Within r2SCAN, rhombohedral La$_{2}$LuNi$_{9}$ [R$\bar{3}$m] is found to have a volume of 15 Å³ per atom.

tetragonal Pd$_{7}$In [I4/mmm] was studied in r2SCAN, where its volume equals 15 Å³ per atom.

cubic VMn$_{2}$ [Fd$\bar{3}$m] was studied in MACE-MPA-0 (machine-learned potential), where its volume equals 12 Å³ per atom.

tetragonal VNiGe [P4/nmm] was studied in MACE-MPA-0 (machine-learned potential), where its volume equals 13 Å³ per atom.

Within OFR2, cubic Cl6Li2Pt [#225] is found to have a volume of 23 Å³ per atom.

Zn4Cd6SeSTe8 [P1] (+1% biaxial strain in the (001) plane) was studied in r2SCAN, where its volume equals 31 Å³ per atom.

Within PET-MAD-S 1.6 (machine-learned potential), tetragonal LaAgSbF [P4/nmm] is found to have a volume of 21 Å³ per atom.

MoNi7 [Fm-3m] (-4.5% biaxial strain in the (001) plane) was studied in r2SCAN, where its volume equals 11 Å³ per atom.

Within PBEsol, rhombohedral Cd$_{2}$AlBiO$_{6}$ [R3] is found to have a volume of 12 Å³ per atom.

Within PBEsol, orthorhombic MoCoNiSi$_{6}$ [Imm2] is found to have a volume of 14 Å³ per atom.

Within r2SCAN, orthorhombic Y$_{2}$NiPdAs$_{2}$ [Pmc2$_{1}$] is found to have a volume of 19 Å³ per atom.

cubic MgO [Fm$\bar{3}$m] was studied in rev-vdW-DF2, where its volume equals 9 Å³ per atom. Experiment gives MgO (Fm-3m) a volume of 9.34 Å³/atom (diffraction).

Within PBEsol, monoclinic Na$_{2}$CdGeSe$_{3}$Te [Cm] is found to have a volume of 28 Å³ per atom.

Within MACE-MPA-0 (machine-learned potential), hexagonal BaCaAsH [P6$_{3}$mc] is found to have a volume of 29 Å³ per atom.

Within PBEsol, rhombohedral Cd$_{4}$ZnSeTe$_{4}$ [R3m] is found to have a volume of 32 Å³ per atom.

tetragonal Fe$_{5}$RhPt$_{2}$ [I4/mmm] (under biaxial strain of -1% in the (001) plane) was studied in MACE-MPA-0 (machine-learned potential), where its volume equals 13 Å³ per atom.